ordered Ge0.5Sn0.5O2 (P-4m2) (same cell size and shape as HfSnO4) was studied in GW (G₀W₀@PBE), where its calculated lowest direct band-gap energy E_dir equals 0.495 eV.

ferroelectric LiTaO3 (R3c) was studied in HSE06@PBE, where its calculated lowest direct band-gap energy E_dir equals 5.734 eV. In experiments on it, the smallest direct gap is 4.9 eV (298 K).

ordered Mg0.5Zn0.5GeO3 (Cm) was studied in PBE, where its calculated lowest direct band-gap energy E_dir equals 0.658 eV.

Within PBE0@PBE, SnGe2O6 (C2) is found to have a calculated lowest direct band-gap energy E_dir of 5.144 eV.

Within B3LYP, TiPtSi (F-43m) (uniaxially strained by -0.5% along [001]) is found to have a calculated lowest direct band-gap energy E_dir of 2.981 eV.

Within PBEsol, TlAlF4 (I4/mcm) (-0.75% biaxial strain in the (110) plane) is found to have a calculated lowest direct band-gap energy E_dir of 4.107 eV.

Within HSE06@PBE, In3P2As (Cm) ((001) plane strained biaxially by -3%, remaining dimensions unchanged) is found to have a calculated lowest direct band-gap energy E_dir of 1.188 eV.

PtPdSe2S2 (P21) (uniaxially strained by -1.5% along [100]) was studied in HSE06, where its calculated lowest direct band-gap energy E_dir equals 1.708 eV.

KLi2AsO4 (I-42m) was studied in PBE+D3(BJ), where its calculated lowest direct band-gap energy E_dir equals 4.597 eV.

ordered In0.25Al0.75Sb (Pm) (same cell size and shape as InGa3Sb4) was studied in revPBE, where its calculated lowest direct band-gap energy E_dir equals 0.779 eV.

Within B3PW91, AlNbTe4 (I222) is found to have a calculated lowest direct band-gap energy E_dir of 1.583 eV.

Within PBE+D3(BJ), AlNbN2Br2 (Pm) (+0.5% biaxial strain in the (100) plane) is found to have a calculated lowest direct band-gap energy E_dir of 1.956 eV.

Within PBE0, V2Mo2O11 (R-3m) (-1.5% uniaxial deformation along [0001], cell otherwise fixed) is found to have a calculated lowest direct band-gap energy E_dir of 2.452 eV.

Within PBE, ordered Mg0.5Zn0.5Se (P-4m2) is found to have a calculated lowest direct band-gap energy E_dir of 1.727 eV.

rock-salt SrTe (uniaxially strained by -1% along [111]) was studied in PBE0@PBE, where its calculated lowest direct band-gap energy E_dir equals 3.997 eV. Experimentally, unstrained SrTe (Fm-3m) has a smallest direct gap of 3.6 eV (optical spectroscopy).

Within LDA, erniggliite (Tl2As2SnS6) (+2.4% equibiaxial strain in (0001)) is found to have a calculated lowest direct band-gap energy E_dir of 0.741 eV. As measured, unstrained Tl2As2SnS6 (P-3) has an optical gap of 1.68 eV (at an unstated temperature, by diffuse reflectance).

Within r²SCAN, CuInGeSe4 (I-4) (-1% biaxial strain in the (001) plane) is found to have a calculated lowest direct band-gap energy E_dir of 1.014 eV.

ordered Sc0.6In0.4N (R-3m) ((0001) plane strained biaxially by +3%, remaining dimensions unchanged) was studied in PBEsol, where its calculated lowest direct band-gap energy E_dir equals 1.940 eV.

Within PBE, ordered W0.5Mo0.5Te2 (P-6m2) is found to have a calculated lowest direct band-gap energy E_dir of 0.925 eV.

Within PBEsol+D3, Zn7SSe6 (Imm2) (uniaxially strained by +1.2% along [100]) is found to have a calculated lowest direct band-gap energy E_dir of 1.525 eV.

ordered PbZr0.5Ti0.5O3 (Amm2) (uniaxially strained by -2% along [100]) was studied in PBEsol, where its calculated lowest direct band-gap energy E_dir equals 2.228 eV.

Lu2Ge2O5 (P-3m1) (at 4.5 GPa) was studied in PBE, where its calculated lowest direct band-gap energy E_dir equals 0.856 eV.

AgH2OCl (Cmcm) was studied in HSE06, where its calculated lowest direct band-gap energy E_dir equals 3.607 eV.

Rb3As5O9 (P31m) was studied in HSE06@PBE, where its calculated lowest direct band-gap energy E_dir equals 4.193 eV.